First-principles data

According to SevenNet-l3i5 (machine-learned potential), anatase-type ZrO2 [I41/amd] has a VRH shear modulus G of 36.77 GPa, a Young's modulus (Voigt–Reuss–Hill average) of 103.1 GPa, a ΔE (vs. P21/c phase) of 14.88 meV per atom, a Poisson's ratio (Hill) of 0.402, a polycrystalline longitudinal sound velocity of 6.984 km s⁻¹ and a transverse sound velocity vt of the polycrystalline aggregate of 2.831 km s⁻¹. As measured, ZrO2 (monoclinic, P21/c) has a shear modulus of 97 GPa (polycrystal, extrapolated to zero porosity). As measured, ZrO2 (phase not stated) has a Young's modulus of 210 GPa (approximate), a Poisson's ratio of 0.3 (engineering ceramic), a longitudinal speed of sound of 7020 m/s (ceramic, sample density 5.70 g/cm3) and a transverse speed of sound of 3660 m/s (ceramic, sample density 5.70 g/cm3).
According to DFT (PBEsol), Ga3BP4 [R3m] has an orientationally averaged effective hole mass (harmonic average) of 0.230 m₀.
At the DFT (PBEsol) level, monoclinic Ge1 Ni3 Pt1 Si3 [#6] ([100] axis strained uniaxially by +1%) shows a density of states within about 0.2 eV of the Fermi energy of 0.285 states/eV per atom, an energy relative to the unstrained structure of 0.747 meV per atom and a uniaxial tensile stress (negative in compression) of 1.829 GPa.
At the DFT (PBE) level, cubic B1 Sc3 Sn1 [#221] ([111] axis strained uniaxially by -2%) (remark: without LO-TO splitting) shows a maximum zone-center phonon frequency (no LO-TO splitting) of 479 cm-1.
At the DFT (PBEsol) level, monoclinic Hf2 N4 Ti1 Zr1 [#8] (biaxially strained by -3% in the (010) plane) shows a volume per atom of 10.6 Å³/atom.
According to DFT (PBEsol), trigonal H3 Li2 Na1 [#164] (remark: without LO-TO splitting) has a maximum zone-center phonon frequency (no LO-TO splitting) of 1002 cm-1.
According to DFT (PBE), wurtzite aluminium antimonide [#186] (remark: doubtful) has an average high-frequency dielectric constant of 11.76. As measured, AlSb (cubic, F-43m) has an electronic permittivity of 10.24.
At the MACE-MPA-0 (machine-learned potential) level, Ta3CS2 [Amm2] (remark: doubtful: it relaxed to a cell whose proportions differ from the given one's by over 8%) shows a volume per atom of 15.4 Å³/atom.
At the DFT-LDA level, MnMoN2 [P-6m2] shows a density of states within about 0.4 eV of the Fermi energy of 0.560 states/eV per atom and a largest local magnetic moment (spin contribution) of 2.046 μ_B.
At the GFN1-xTB (tight binding) level, hexagonal Mo1 S2 Se2 W1 [#187] (remark: doubtful: it relaxed to a cell whose proportions differ from the given one's by over 8%) shows a lowest Γ-point phonon frequency excluding acoustic modes (imaginary reported as negative) of 24.49 cm-1.
At the rev-vdW-DF2 level, a 2D form of Mo3 Se1 Ta1 Te7 shows a formation enthalpy of -0.21 eV atom⁻¹.
According to DFT (PBE), Ca4ZnO5 [I4/mmm] (remark: doubtful) has an orientationally averaged effective hole mass (harmonic average) of 1.115 m₀.
At the DFT (PBE) level, monoclinic Co3 Ru1 Si8 [#12] shows a unit cell dimension a of 12.80 Å, a b-axis length of 3.811 Å, a c-axis lattice parameter of 6.710 Å, a theoretical density of 5.157 g cm⁻³, a mean nearest-neighbor separation of 2.331 Å and a conventional unit cell angle β of 98.49 degrees.
At the PBE+D3(BJ) level, rhombohedral Ga1 In1 O3 [#155] (biaxially strained by -1.5% in the (0001) plane) shows a conduction-band effective mass of 0.17 m₀.
At the DFT (PBE) level, tetragonal Mo1 S5 Zr1 [#107] shows a formation enthalpy of -0.49 eV atom⁻¹.
According to MACE-MPA-0 (machine-learned potential), trigonal Lu1 O3 Y1 [#156] (P3m1-type order, 33% pairs of dissimilar atoms) has a formation enthalpy of -3.70 eV atom⁻¹.
According to PET-MAD-S 1.6 (machine-learned potential), Ga3AlN3Sb [Pmm2] (remark: doubtful: it relaxed to a cell whose proportions differ from the given one's by over 8%) has a formation enthalpy of -0.52 eV atom⁻¹.
At the optB88-vdW level, β-brass (CuZn) [#221] shows an elastic stiffness constant C44 of 73.91 GPa and a Poisson's ratio (Hill) of 0.389. When CuZn (Pm-3m) is measured, the C44 is 82 GPa (B2, single crystal, 298 K) and the Poisson's ratio is 0.356 (298 K, adiabatic, Hill average of single-crystal elastic constants, ultrasonic).
At the PET-MAD-S 1.6 (machine-learned potential) level, tetragonal B1 Cd2 La1 Ru2 [#123] shows a volume per atom of 18.2 Å³/atom.
At the MACE-MPA-0 (machine-learned potential) level, rock-salt ZrN [Fm-3m] shows a volume per atom of 12.2 Å³/atom. As measured, it has a volume of 11.99 Å³/atom (diffraction).
According to DFT-LDA, ScBiFe2O6 [R3] (-4.5% biaxial strain in the (0001) plane, other dimensions held) has a total magnetic moment per atom of 0.20 μB/atom.
At the DFT (PBE) level, a 2D form of O4 Te1 Zn1 (with the lattice vectors of ZnWO4) shows an E_vac − E_CBM of 5.96 eV.
According to HSE06 hybrid DFT, GeTiO4 [F-43m] has a computed direct gap Eg,dir of 6.153 eV.
At the optB88-vdW level, cubic Ag3 Sn1 [#221] shows a lowest Γ-point phonon frequency excluding acoustic modes (imaginary reported as negative) of 87.01 cm-1.
At the DFT-LDA level, tetragonal ordered Ge0.5Si0.5O2 [#109] (remark: doubtful: it includes the strain energy of another functional's geometry) shows a formation enthalpy of -2.53 eV atom⁻¹.
At the PET-OMat-S (machine-learned potential) level, trigonal Ge1 Si2 [#156] shows a formation enthalpy of 0.02 eV atom⁻¹.
At the DFT (PBE) level, trigonal ordered Cd0.5Zn0.5S [#156] (biaxially strained by +1.2% in the (0001) plane) shows an energy relative to the unstrained structure of 1.933 meV per atom and an average in-plane normal stress (+ tensile, − compressive) of 1.234 GPa.
At the MACE-MPA-0 (machine-learned potential) level, cubic Zn3P2 (trizinc diphosphide) [#224] (P = 1.5 GPa) shows a volume per atom of 18.3 Å³/atom. In experiments on Zn3P2 (P42/nmc) at ambient pressure, the volume is 18.59 Å³/atom (diffraction).
According to r2SCAN+rVV10, tetragonal As2 Ga3 P1 [#119] has a bulk elastic modulus of 79 GPa.
According to PET-OMat-S (machine-learned potential), rhombohedral B2 N1 P1 [#160] (remark: without LO-TO splitting) has a maximum zone-center phonon frequency (no LO-TO splitting) of 986 cm-1.
At the LDA+U level, ilmenite-type manganese metastannate (biaxially strained by -3% in the (0001) plane) shows a total magnetic moment per atom of 0.00 μB/atom.
At the DFT (PBE) level, orthorhombic Ge1 O5 W1 [#38] shows a computed band gap of 0.00 eV.